## GaAl2N3 (space group P3m1, trigonal)
SevenNet-0 (machine-learned potential) results
K0: 195 GPa

## rock-salt TiC, at 2.5 GPa
AM05 results
volume: 9.8 Å³/atom
experiment: TiC (Fm-3m) at ambient pressure: volume 10.13 Å³/atom (diffraction)

## CuPF4 (space group R-3m)
DFT (r2SCAN) results
computed min. direct gap: 0.743 eV

## MoSeTe (space group P21/m), -0.8% biaxial strain in the (001) plane
DFT (LDA) results
computed band gap Eg: 0.00 eV